DFT results

rhombohedral F6GePb [R-3m] by HSE06 hybrid DFT → computed Eg^dir 7.52 eV
tetragonal BiBrCdO2 [I4mm] by HSE06 hybrid DFT → computed Eg^dir 2.91 eV
monoclinic Ag2AuBi2Cs3 [C2/m] by HSE06 hybrid DFT → computed Eg^dir 1.79 eV
HfO2 [Pmn21] by PBE0 → computed Eg^dir 6.57 eV, theoretical density 10.45 g/cm³, E_hull (compound itself excluded from the hull) 44 meV/atom [experimental value: HfO2 (monoclinic, P21/c): smallest direct gap = 5.61 eV (powder, 300 K, diffuse reflectance); HfO2 (phase not stated): density = 10.2 g/cm³]
tetragonal O2Si [P-4m2] by HSE06 hybrid DFT → computed Eg^dir 7.38 eV [experimental value: O2Si (P42/mnm): optical gap = 8.75 eV (single crystal, 290 K, optical absorption threshold)]
layered alpha-AlLiO2 by r2SCAN meta-GGA → computed Eg^dir 7.60 eV
tetragonal Ra3S5Ti [I4/mcm] by HSE06 hybrid DFT → computed Eg^dir 2.44 eV
trigonal Ba4H2O5 [P-3m1] by HSE06 hybrid DFT → computed Eg^dir 3.81 eV
rhombohedral CO2 [R-3c] by HSE06 hybrid DFT → computed Eg^dir 7.83 eV
tetragonal CdLaOSb [P4/nmm] by HSE06 hybrid DFT → computed Eg^dir 1.43 eV
BaLaFeO4 [I4mm] by HSE06 hybrid DFT → computed Eg^dir 3.48 eV, theoretical density 6.45 g/cm³, E_hull (compound itself excluded from the hull) 46 meV/atom
orthorhombic MnO3Se [Pnma] by r2SCAN+rVV10 → computed Eg^dir 2.91 eV
cubic Rb2Te by r2SCAN+rVV10 → computed Eg^dir 2.44 eV
rhombohedral B3F15Ho2 [R3c] by HSE06 hybrid DFT (remark: 4f levels left out) → computed Eg^dir 9.41 eV
stannite-type Cu2GeS4Zn by HSE06 hybrid DFT → computed Eg^dir 1.68 eV [experimental value: band gap = 2.25 eV (stannite, 300 K, direct)]
tetragonal Al2HgSe4 [I-42m] by HSE06 hybrid DFT → computed Eg^dir 2.29 eV
monoclinic AgF7Hg [C2/c] by DFT (PBE) → computed Eg^dir 0.92 eV
V4HO5 [C2] by r2SCAN+U → computed Eg^dir 0.36 eV
Cs2BaGe4 [R3m] by HSE06 hybrid DFT → computed Eg^dir 1.80 eV
LiCd(OH)3 [R3c] by HSE06 hybrid DFT → computed Eg^dir 4.09 eV
K2MnO2 [Ibam] by HSE06 hybrid DFT → computed Eg^dir 2.57 eV, theoretical density 3.13 g/cm³
tetragonal FeGeNa2S4 [I-42m] by HSE06 hybrid DFT → computed Eg^dir 2.88 eV
monoclinic CrCsI3 [C2/c] by r2SCAN meta-GGA → computed Eg^dir 0.80 eV
monoclinic Cl6HgRe [C2] by HSE06 hybrid DFT → computed Eg^dir 2.57 eV
tetragonal MgP2Zn2 [I41/acd] by HSEsol → computed Eg^dir 1.79 eV, theoretical density 3.78 g/cm³, E_hull (compound itself excluded from the hull) 45 meV/atom
orthorhombic CrFeN4Sc2 [Fmmm] by HSE06+D3 → computed Eg^dir 1.74 eV, theoretical density 5.31 g/cm³
triclinic Au2HgS4 [P-1] by HSE06 hybrid DFT → computed Eg^dir 0.47 eV
rhombohedral Ca3O6W [R-3] by r2SCAN meta-GGA → computed Eg^dir 3.81 eV
hexagonal B2Mo3Se9 [P-62m] by HSE06 hybrid DFT → computed Eg^dir 1.16 eV
trigonal NNbS [P3m1] by HSE06 hybrid DFT → computed Eg^dir 1.48 eV
rhombohedral Co3Hf3SbTe3 [R3m] by HSE06 hybrid DFT → computed Eg^dir 1.19 eV
orthorhombic GeSeTe2Ti [Pnma] by HSE06 hybrid DFT → computed Eg^dir 0.47 eV